When rhombohedral BiInSe2 in R-3m is calculated with r2SCAN+rVV10, the average volume per atom is 28.1 Å3/atom.
When monoclinic CaIn3Ge4 in P2_1/m is calculated with r²SCAN, the average volume per atom is 26.0 Å3/atom.
When orthorhombic Y6B in Pmma is calculated with r²SCAN, the average volume per atom is 29.2 Å3/atom.
When triclinic CuIn2WO4 in P-1 is calculated with r²SCAN, the average volume per atom is 13.8 Å3/atom.
When orthorhombic Lu2SnO4 in Immm is calculated with r2SCAN+rVV10, the average volume per atom is 14.9 Å3/atom.
When SnGe2Si in P-4m2 is calculated with r²SCAN, the average volume per atom is 24.8 Å3/atom.
When monoclinic Ni3Ga2Sb4 in C2/m is calculated with r2SCAN+rVV10, the average volume per atom is 18.6 Å3/atom.
When Fe2Nb4O13 in P-1 is calculated with r2SCAN+U+rVV10, the average volume per atom is 11.2 Å3/atom.
We ran r²SCAN on monoclinic Lu2B4O9 in C2 and found that its average volume per atom is 13.8 Å3/atom.
We ran r²SCAN on triclinic In6B in P-1 and found that its average volume per atom is 24.3 Å3/atom.
When rhombohedral FeScAlVN4 in R3m is calculated with r²SCAN, the average volume per atom is 10.3 Å3/atom.
We ran r2SCAN+U on Ni2FeGaMo2O8 in Pmma and found that its average volume per atom is 11.0 Å3/atom.
We ran r2SCAN+U on tetragonal ferric arsenate (FeAsO4) in I4_1md and found that its average volume per atom is 9.9 Å3/atom. Experimentally, FeAsO4 (P21/c) has a volume of 12.36 Å³/atom (diffraction).
When CuFeO2 in Pca21 is calculated with r2SCAN+U, the average volume per atom is 14.3 Å3/atom. In the lab, CuFeO2 (R-3m) shows a volume of 11.41 Å³/atom (diffraction).
When triclinic BiCrBPTe6 in P1 is calculated with r2SCAN+rVV10, the average volume per atom is 29.0 Å3/atom.
When rhombohedral lanthanum titanium trioxide (LaTiO3) in R-3c is calculated with r2SCAN+U, the average volume per atom is 12.5 Å3/atom. When LaTiO3 (Pm-3m) is measured, the volume is 12.05 Å³/atom (diffraction).
When SnWO5 in Cmcm is calculated with r2SCAN+rVV10, the average volume per atom is 13.7 Å3/atom.
We ran r²SCAN on monoclinic VNiSi2 in P2_1/m and found that its average volume per atom is 13.1 Å3/atom.
When trigonal CuCoSc2O5 in P3m1 is calculated with r2SCAN+U, the average volume per atom is 11.7 Å3/atom.
When trigonal BaWCu2 in P-3 is calculated with r²SCAN, the average volume per atom is 24.4 Å3/atom.
When trigonal NbVS3 in P-3c1 is calculated with r2SCAN+rVV10, the average volume per atom is 17.4 Å3/atom.
When rhombohedral Na2Ti3Cl8 in R-3m is calculated with r2SCANh, the average volume per atom is 24.0 Å3/atom. Experimentally, Na2Ti3Cl8 (R-3m) has a volume of 24.20 Å³/atom (diffraction).
When Y2Mn2O5 in Pnma is calculated with HSE, the average volume per atom is 13.9 Å3/atom.
We ran r²SCAN on Cu2ZnAs2S3 in Amm2 and found that its average volume per atom is 19.4 Å3/atom.
We ran r²SCAN on orthorhombic Ti2MoN4 in Pmma and found that its average volume per atom is 10.4 Å3/atom.
When Ge2SiP4 in Pnnm is calculated with r2SCAN+rVV10, the average volume per atom is 22.1 Å3/atom.
When Y3CuO5 in P21/m is calculated with r²SCAN, the average volume per atom is 14.8 Å3/atom.
We ran r2SCAN+rVV10 on monoclinic Ag2CuPO4 in P2_1/c and found that its average volume per atom is 12.4 Å3/atom.
When CrSn3P4 in P21 is calculated with r2SCAN+rVV10, the average volume per atom is 23.1 Å3/atom.
When triclinic Cs36CrAg17Bi18 in P-1 is calculated with r²SCAN, the average volume per atom is 44.5 Å3/atom.
We ran r2SCAN+rVV10 on Ba6Si2OS in P21/c and found that its average volume per atom is 34.4 Å3/atom.
When monoclinic TaNb2O8 in C2/m is calculated with r²SCAN, the average volume per atom is 13.4 Å3/atom.